Simulation summary

chalcopyrite CuInTe2, (110) face, 4.4 Å film by LDA -> theoretical bandgap energy 0.98 eV [measured: bulk CuInTe2 (I-42d): band gap = 0.95 eV]
In2GaAlO6 in R3 by PBEsol -> ρ 6.601 g/cm^3, nearest-neighbor distance averaged over all atoms 1.956 Å, a-axis lattice constant 5.205 Å, cell length c 13.59 Å, mean interatomic distance between indium and its 6 nearest neighbouring atoms 2.186 Å, mean interatomic distance between gallium and its 6 nearest neighbouring atoms 2.018 Å
CaAl2Si2 in P-3m1 by PBE -> a-axis lattice constant 4.162 Å, cell length c 7.089 Å [measured: a = 4.137, c = 7.131 Å (trigonal CaAl2Si2-type, 298 K, single crystal X-ray diffraction)]
HfSn3S8 in Cm, neutral missing S atom (V_S) (site 8 of 8), 24-atom cell by PBE+D3(BJ) (remark: doubtful) -> total magnetization of the cell 0.217 μB, maximum local spin moment 0.032 μB
Ti2VCN2 in Immm, (010) face, 8.3 Å film by PBEsol -> average DOS within approximately ±0.2 eV of the Fermi level 0.382 states/eV per atom
chalcopyrite ZnSiAs2 in I-42d, neutral Si vacancy, under -1% of biaxial strain in the (001) plane (on the ordered crystal's own axes), 32-atom cell, from the pure elements by PBEsol -> ΔE_f 3.02 eV
AlCu in P-6m2, (11-20) face, 12.4 Å film by LDA -> work function 4.34 eV
CdHgSeTe in R3m by PBE -> enthalpy of formation -0.36 eV/atom
GaAlN2 in P3m1, (11-20) face, 9.4 Å film by LDA (remark: doubtful: it includes the strain energy of another functional's geometry) -> surface energy γ 2.26 J m-2
LaGa2, (10-11)-oriented film, about 9 Å thick by PBEsol -> average DOS within approximately ±0.2 eV of the Fermi level 0.681 states/eV per atom
NiCu in P-6m2 by r2SCAN -> average DOS within approximately ±0.2 eV of the Fermi level 0.768 states/eV per atom, average Fermi velocity 3.626 10⁵ m/s, spin polarisation in the vicinity of the Fermi level -42.08 %, maximum local spin moment 0.278 μB
PbZnSSe in P6_3mc, (10-10) face, 10.2 Å film by LDA -> electron affinity (EA) 4.35 eV
V5B2Si in Fmmm by PBEsol -> average DOS within approximately ±0.4 eV of the Fermi level 0.471 states/eV per atom
MgZn3O4 in P3m1, (11-20) surface, 4.9 Å film by PBE+D3 -> VBM depth below vacuum 5.86 eV
BaH2 in Pnma by WC (remark: doubtful: it includes the strain energy of another functional's geometry) -> enthalpy of formation -0.54 eV/atom [measured: formation enthalpy = -172 kJ/mol (α, PbCl2 type, 298 K)]
Si3SnC2 in P321 by r2SCAN -> volume 14.7 Å³ per atom